First-principles data

Within r2SCAN, Ga3HHf3W2 (space group No. 193) is found to have a formation energy per atom of -0.40 eV per atom.

Within r2SCAN, L12 AuCu3 is found to have a formation energy per atom of -0.04 eV per atom. Experiment gives it a formation enthalpy of -29 kJ/mol, or -0.074 eV/atom (320 K).

Within PBEsol, CoS (space group P4/nmm) is found to have a formation energy per atom of -0.49 eV per atom. Experimentally, CoS (α) has a formation enthalpy of -19.3 kcal/mol (298 K).

Within vdW-DF3-opt2, CaH (space group No. 129) is found to have a formation energy per atom of -0.48 eV per atom.

Within r²SCAN+rVV10, NaBi(IO3)4 (space group Cc) is found to have a formation energy per atom of -0.71 eV per atom.

Within r2SCAN, RhHg2 (space group Fm-3m) is found to have a formation energy per atom of 0.18 eV per atom. When RhHg2 (P4/mmm) is measured, the formation enthalpy is -13.6 kcal/mol (vapour pressure).

GaS2Y (space group No. 160) was studied in r2SCAN, where its formation energy per atom equals -1.50 eV per atom.

Within r²SCAN+rVV10, Hg2O12S3Zn2 (space group No. 15) (spin-unpolarized) is found to have a formation energy per atom of -1.37 eV per atom.

Within rev-vdW-DF2, KNbO2 (space group No. 187) is found to have a formation energy per atom of -2.30 eV per atom.

Within r2SCAN, GaHg2LiS4 (space group No. 121) is found to have a formation energy per atom of -0.70 eV per atom.

Within HSE06, CdF6Hf (space group No. 225) is found to have a formation energy per atom of -3.37 eV per atom.

Within PBEsol, BaCu2Ge2 (space group No. 139) is found to have a formation energy per atom of -0.35 eV per atom.

Li3S4Ta (space group No. 47) was studied in PBE, where its formation energy per atom equals -1.08 eV per atom.

BeBr3Cs (space group No. 194) was studied in r²SCAN+rVV10, where its formation energy per atom equals -1.54 eV per atom.

Within r2SCAN, Fr2PoO3 (space group P-1) is found to have a formation energy per atom of -1.34 eV per atom.

Tc4Rh3B2C2 (space group Fmmm) was studied in r2SCAN, where its formation energy per atom equals 0.04 eV per atom.